Computed values

## rock-salt PbTe (space group Fm-3m)
PET-OMAD-S (machine-learned potential) results
cell volume per atom: 33.4 Å^3/atom
measured: volume 33.60 Å³/atom (diffraction)

## orthorhombic SiGe (space group Pmma, orthorhombic)
DFT (PBE) results
cell volume per atom: 22.1 Å^3/atom

## trigonal B₂NSb (space group P-3m1, trigonal)
DFT-LDA results
cell volume per atom: 12.4 Å^3/atom

## SnWS3Se (space group P3m1)
rev-vdW-DF2 results
cell volume per atom: 21.2 Å^3/atom